DFT results

At the PBE level, tetragonal Ba2TiMnSb4 (I-4m2) (+1.5% shear strain between [110] and [001]) (remark: doubtful) shows a magnetic moment of 0.38 μ_B/atom. According to r2SCAN, monoclinic LiNiMo2O8 (C2/c) has a magnetic moment of 0.25 μ_B/atom. At the PBEsol level, monoclinic sodium ferrite (C2/m) (-1% biaxial strain in the (001) plane) shows a magnetic moment of 0.00 μ_B/atom. Experimentally, unstrained NaFeO2 (R-3m) has a saturation moment per atom of 1.25 μB (in a saturating field, pulsed-field magnetization to 25 T). At the PBEsol level, orthorhombic ZnCoF4 (Cmmm) shows a magnetic moment of 0.50 μ_B/atom. According to LDA, hexagonal Ti3Co3Ge2Si (P-62m) (-1% biaxial strain in the (0001) plane) has a magnetic moment of 0.00 μ_B/atom. At the PBEsol level, tetragonal CuCo7 (P4/mmm) (remark: doubtful) shows a magnetic moment of 1.41 μ_B/atom. At the AM05 level, cubic Fe5W3 (Im-3m) (on the lattice of Mo5W3) shows a magnetic moment of 1.35 μ_B/atom. At the LDA level, Bi2RuFeO6 (R3) shows a magnetic moment of 0.39 μ_B/atom. At the HSE03 level, trigonal Mg3MnZn2O6 (P3m1) (remark: not the ground state) shows a magnetic moment of 0.42 μ_B/atom. According to PBE+D3(BJ), ReSTe (P-6m2) has a magnetic moment of 0.07 μ_B/atom. At the PBE+U level, EuGe2P2 (P42mc) shows a magnetic moment of 1.40 μ_B/atom. According to r2SCAN, hexagonal CoFe (P-6m2) (remark: not the ground state) has a magnetic moment of 2.27 μ_B/atom. In experiments on Fe0.5Co0.5 (Pm-3m), the saturation moment per atom is 2.42 μB (magnetization).